Calculated properties

HSE06 gives Nb3Mo3NiAl [Pmm2] a computed energy band gap of 0.0 eV. HSE06 gives Sr3Lu4O9 [R3] a computed energy band gap of 5.0 eV. SOGGA gives tetragonal gold indium tin antimonide (Au2InSn2Sb) [P-4m2] a computed energy band gap of 0.0 eV. HSE06 predicts that tetragonal barium hafnium nitride (BaHfN2) [I-42d] has a computed energy band gap of 3.1 eV. In experiments on BaHfN2 (P4/nmm), the band gap is 2.17 eV (polycrystal, optical absorption edge).